DFT results

Q: What does DFT-PBE give for AuCoAs2 (P-3m1) (+1.5% biaxial strain in the (10-10) plane)?
A: The V/N is 17.2 Å³/atom.

Task: estimate the DFT-r2SCAN result for GeBiSbS₄ (I4̄m2, #119).
Answer: V/N 23.9 Å³/atom

Q: What does DFT-r2SCAN give for YSrNa₃Se₄ (P4̄3m, #215)?
A: The V/N is 32.3 Å³/atom.

Task: estimate the MACE-MPA-0 (machine-learned potential) result for MnNi (R-3m).
Answer: V/N 11.4 Å³/atom
As measured, MnNi (P4/mmm) has a volume of 11.89 Å³/atom (diffraction).

Q: What does optB88-vdW give for half-Heusler HfNiSn (F-43m) (-4.5% uniaxial strain along [111])?
A: The V/N is 18.9 Å³/atom.
As measured, unstrained HfNiSn (F-43m) has a volume of 18.76 Å³/atom (diffraction).

Q: What does DFT-r2SCAN give for In₂NAs (R3m, #160) (uniaxial strain ε = +1% along [0001])?
A: The V/N is 21.6 Å³/atom.

Task: estimate the DFT-PBEsol result for VO₂ (I4/m, #87).
Answer: V/N 11.7 Å³/atom
In the lab, VO2 (P21/c) shows a volume of 9.84 Å³/atom (diffraction).

Task: estimate the DFT-PBEsol result for Li₆S₂HCl (C2, #5).
Answer: V/N 16.7 Å³/atom

Q: What does DFT-PBEsol give for zinc-blende HgSe (F4̄3m, #216)?
A: The V/N is 29.0 Å³/atom.
When it is measured, the volume is 27.98 Å³/atom (diffraction).

Q: What does GFN1-xTB (tight binding) give for ordered Sn₀.₅Ge₀.₃Si₀.₂ (Cm, #8) (ε_biax = -0.5% in the (001) plane)?
A: The V/N is 27.8 Å³/atom.

Task: estimate the DFT-r2SCAN result for ordered In₀.₅Ga₀.₅N (P3m1, #156).
Answer: V/N 13.5 Å³/atom

Task: estimate the DFT-PBE result for SrAg2 (Imma) (+2% biaxial strain in the (001) plane).
Answer: V/N 26.9 Å³/atom
Experimentally, unstrained SrAg2 (Imma) has a volume of 25.57 Å³/atom (diffraction).